Simulation summary

GeSbScSe4, two-dimensional crystal, two layers, turned 180°, Se over Se | r²SCAN (remark: doubtful) | conduction band minimum below the vacuum level 5.04 eV
Ag4GeLi2Sn (space group P4/nmm), 2 + 2 superlattice | GGA-PBEsol | enthalpy of formation -0.22 eV atom⁻¹
Ag (space group Fm-3m) | PET-OMat-S (machine-learned potential) | volume 17.9 Å^3/atom [experiment: volume 17.05 Å³/atom (293 K, diffraction)]
S2V, two-dimensional crystal | r²SCAN | E_vac − E_VBM 6.25 eV
Al2AsP (space group P-4m2) | GGA-PBE | D_calc 2.997 g/cm^3 | mean nearest-neighbor separation 2.425 Å | a 3.972 Å | unit-cell parameter c 11.23 Å | average nearest-neighbor distance around Al (CN = 4) 2.432 Å
Ba3BiSbSr (space group Imm2), 1 + 1 superlattice | MACE-MPA-0 (machine-learned potential) | volume 43.2 Å^3/atom
SSeZr (space group I212121) | GGA-PBE | hole effective mass (harmonic mean over directions) 1.330 m₀
CoNiPd (space group P3m1) | EAM (force field) | Hill shear modulus 55.82 GPa | Young's modulus (Voigt–Reuss–Hill average) 150.0 GPa | C11 254.6 GPa | C12 122.7 GPa | C13 104.6 GPa | C33 268.9 GPa
L12 GeNi3 | r²SCAN+rVV10 (remark: doubtful) | average DOS within approximately ±0.4 eV of the Fermi level 0.577 states/eV per atom
Hg2SSe (space group P3m1) | GGA-PBE | volume 28.9 Å^3/atom
Br2Fe, two-dimensional crystal, two layers, turned 180°, Br over a deeper Br | r²SCAN+rVV10 | a 3.700 Å | mean nearest-neighbor separation 2.605 Å | z_max − z_min of the atomic positions 9.246 Å | spacing d between monolayer centers in the bilayer 6.264 Å
Ce2I2Te, two-dimensional crystal, two layers, parallel, I over Te | PBE+D3(BJ) | net magnetization 0.47 μB per atom
Ba2O6SnTa (space group Fm-3m), 1 + 1 superlattice | DFT-LDA | average DOS within approximately ±0.4 eV of the Fermi level 0.174 states/eV per atom
BiSbSe2Te, two-dimensional crystal, two layers, parallel, Se over Sb | HSEsol (remark: doubtful) | conduction band minimum below the vacuum level 4.67 eV
GaS, two-dimensional crystal, two layers, turned 180°, S over S | revPBE+D3(BJ) | E_vac − E_VBM 5.83 eV
InGaAsP (space group P-4m2), 2 + 2 superlattice | GGA-PBE | D_calc 4.820 g/cm^3 | mean nearest-neighbor separation 2.503 Å | a 4.127 Å | unit-cell parameter c 11.75 Å | average nearest-neighbor distance around Ga (CN = 4) 2.470 Å | average nearest-neighbor distance around In (CN = 4) 2.600 Å
Bi2Se2Te, two-dimensional crystal, two layers, turned 180°, Se over Te | PBE+D3(BJ) | calculated energy band gap 0.76 eV
AgAuCs2O2 (space group Amm2), 2 + 2 superlattice | HSE06@PBE | calculated energy band gap 2.49 eV
LiNaSb2Se4 (space group Pmm2), 3 + 3 superlattice | MACE-MPA-0 (machine-learned potential) | enthalpy of formation -0.63 eV atom⁻¹
O6Sr2TiZr (space group P4/mmm), 2 + 2 superlattice | rigid-ion Morse (force field) | volume 13.3 Å^3/atom
Al2SSe, two-dimensional crystal, two layers, turned 180°, Se over S | DFT-LDA | calculated energy band gap 1.69 eV
Li2NbO6Ta (space group R3), 1 + 1 superlattice | GGA-PBEsol (remark: doubtful) | electron effective mass m* 1.34 m₀
AsMoP2SbW (space group Cm), 1 + 1 superlattice | GGA-PBEsol | average DOS within approximately ±0.4 eV of the Fermi level 0.412 states/eV per atom
O6Pb2TiZr (space group P4mm), 1 + 1 superlattice | GGA-PBE | D_calc 7.559 g/cm^3 | mean nearest-neighbor separation 2.061 Å | a 3.992 Å | unit-cell parameter c 8.953 Å | average distance from Ti to the nearest atom 1.758 Å | average distance from Zr to the nearest atom 1.931 Å